First-principles data

Co [Fm-3m] was studied in DFT-PBEsol (remark: doubtful), where its elastic stiffness c12 equals 201.8 GPa, its Voigt-Reuss-Hill Poisson ratio ν_VRH equals 0.295 and its speed of sound (longitudinal, polycrystalline) equals 6.555 km/s. When Co (Fm-3m) is measured, the C12 is 160 GPa (298 K) and the Poisson's ratio is 0.337 (β (fcc), 298 K). When Co (P63/mmc) is measured, the longitudinal speed of sound is 5.73 km/s (298 K).
bcc iron [Im-3m] was studied in DFT-r2SCAN, where its elastic stiffness c12 equals 157.3 GPa, its elastic stiffness c44 equals 104.5 GPa and its largest atomic spin magnetic moment equals 2.806 μB. In the lab, it shows a C12 of 140 GPa (α, 298 K), a C44 of 112 GPa (bcc, single crystal, 298 K) and an ordered moment of 2.2 μB (for Fe, polarized neutron diffraction).
Within RPBE, NiFe2 [Fm-3m] is found to have an elastic stiffness c12 of 131.5 GPa, an elastic stiffness c44 of 7.92 GPa, a largest atomic spin magnetic moment of 2.868 μB, a Voigt-Reuss-Hill Poisson ratio ν_VRH of 0.469, a speed of sound (longitudinal, polycrystalline) of 4.763 km/s and a transverse acoustic velocity vT in polycrystalline form of 1.158 km/s.
Within rev-vdW-DF2, Ru2CoSn [Fm-3m] is found to have an elastic stiffness c12 of 169.4 GPa, an elastic stiffness c44 of 91.35 GPa, a largest atomic spin magnetic moment of 1.668 μB, a Voigt-Reuss-Hill Poisson ratio ν_VRH of 0.345, a speed of sound (longitudinal, polycrystalline) of 5.176 km/s and a transverse acoustic velocity vT in polycrystalline form of 2.516 km/s.
face-centered cubic nickel was studied in DFT-PBE, where its elastic stiffness c12 equals 157.5 GPa, its elastic stiffness c44 equals 129.2 GPa, its largest atomic spin magnetic moment equals 0.657 μB, its Voigt-Reuss-Hill Poisson ratio ν_VRH equals 0.295, its speed of sound (longitudinal, polycrystalline) equals 5.972 km/s and its transverse acoustic velocity vT in polycrystalline form equals 3.221 km/s. Experimentally, it has a C12 of 147.3 GPa (cubic, single crystal, 298 K), a C44 of 122 GPa (single crystal, 298 K, zero magnetic field), an ordered moment of 0.6 μB (fcc, for Ni, 0 K, neutron diffraction), a Poisson's ratio of 0.31 (polycrystal, 295 K), a longitudinal speed of sound of 5.63 km/s (293 K, isotropic solid) and a transverse speed of sound of 3 km/s (polycrystal, 295 K).
GdPt3 [Pm-3m] was studied in DFT-PBEsol, where its elastic stiffness c12 equals 153.4 GPa, its elastic stiffness c44 equals 95.70 GPa, its largest atomic spin magnetic moment equals 6.787 μB, its Voigt-Reuss-Hill Poisson ratio ν_VRH equals 0.319, its speed of sound (longitudinal, polycrystalline) equals 4.078 km/s and its transverse acoustic velocity vT in polycrystalline form equals 2.104 km/s.
Within DFT-PBEsol, AgCo [P-6m2] is found to have an elastic stiffness c12 of 149.4 GPa, an elastic stiffness c13 of 87.97 GPa, an elastic stiffness c33 of 239.2 GPa, an elastic stiffness c44 of 38.32 GPa, a largest atomic spin magnetic moment of 1.759 μB and a Voigt-Reuss-Hill Poisson ratio ν_VRH of 0.345.
Within DFT-PBEsol, L10 PdNi [P4/mmm] is found to have an elastic stiffness c12 of 127.1 GPa, an elastic stiffness c13 of 182.6 GPa, an elastic stiffness c33 of 259.4 GPa, an elastic stiffness c44 of 122.0 GPa, a largest atomic spin magnetic moment of 0.745 μB and a Voigt-Reuss-Hill Poisson ratio ν_VRH of 0.328.
Within DFT-r2SCAN, DyPtBi [F-43m] is found to have an elastic stiffness c12 of 51.82 GPa, an elastic stiffness c44 of 49.14 GPa, a largest atomic spin magnetic moment of 4.856 μB, a Voigt-Reuss-Hill Poisson ratio ν_VRH of 0.260, a speed of sound (longitudinal, polycrystalline) of 3.286 km/s and a transverse acoustic velocity vT in polycrystalline form of 1.873 km/s.
Within DFT-PBEsol, Cr3Si [Fm-3m] is found to have an elastic stiffness c12 of 198.4 GPa, an elastic stiffness c44 of 138.8 GPa, a largest atomic spin magnetic moment of 0.596 μB, a Voigt-Reuss-Hill Poisson ratio ν_VRH of 0.323, a speed of sound (longitudinal, polycrystalline) of 7.243 km/s and a transverse acoustic velocity vT in polycrystalline form of 3.703 km/s. In the lab, Cr3Si (Pm-3n) shows a Poisson's ratio of 0.286.
VCo2Al [Fm-3m] was studied in DFT-PBEsol, where its elastic stiffness c12 equals 164.8 GPa, its elastic stiffness c44 equals 138.1 GPa, its largest atomic spin magnetic moment equals 0.873 μB, its Voigt-Reuss-Hill Poisson ratio ν_VRH equals 0.284, its speed of sound (longitudinal, polycrystalline) equals 7.144 km/s and its transverse acoustic velocity vT in polycrystalline form equals 3.925 km/s. Experimentally, it has an ordered moment of 0.92 μB (for Co).
L12 NiPt3 [Pm-3m] was studied in rev-vdW-DF2, where its elastic stiffness c12 equals 207.0 GPa, its elastic stiffness c44 equals 107.9 GPa, its largest atomic spin magnetic moment equals 0.608 μB, its Voigt-Reuss-Hill Poisson ratio ν_VRH equals 0.344, its speed of sound (longitudinal, polycrystalline) equals 4.426 km/s and its transverse acoustic velocity vT in polycrystalline form equals 2.161 km/s.
Within DFT-PBEsol, Co2CrGa [Fm-3m] is found to have an elastic stiffness c12 of 206.3 GPa, an elastic stiffness c44 of 152.9 GPa, a largest atomic spin magnetic moment of 1.450 μB and a Voigt-Reuss-Hill Poisson ratio ν_VRH of 0.336.
Within DFT-PBE, gamma′-Fe4C [Pm-3m] is found to have an elastic stiffness c12 of 166.2 GPa and an elastic stiffness c44 of 28.78 GPa.
aluminum nitride [P-6m2] was studied in r2SCAN+rVV10 (remark: doubtful), where its elastic stiffness c12 equals 286.4 GPa.
TmFe2In [Fm-3m] was studied in DFT-PBEsol, where its elastic stiffness c12 equals 73.05 GPa, its elastic stiffness c44 equals 46.68 GPa, its largest atomic spin magnetic moment equals 2.216 μB, its Voigt-Reuss-Hill Poisson ratio ν_VRH equals 0.321, its speed of sound (longitudinal, polycrystalline) equals 3.702 km/s and its transverse acoustic velocity vT in polycrystalline form equals 1.899 km/s.